First-principles data

Crystal  Symmetry  Functional  Largest atomic magnetic moment [μ_B]  μ0M [T]  E(lowest non-FM order) − E(FM) [meV per magnetic atom]  lab value
Li3Cu3Mn2O10  C2/m  r2SCAN+U  2.65  0.00  -47  -
CoCl2·2H2O  I-4m2  r2SCAN  2.49  0.00  -81.1  CoH4(ClO)2 (C2/m): ordered moment 3.3 μB (single crystal, for Co, neutron diffraction), saturation moment per atom 0.3333 μB (in a saturating field, 4 K, magnetization)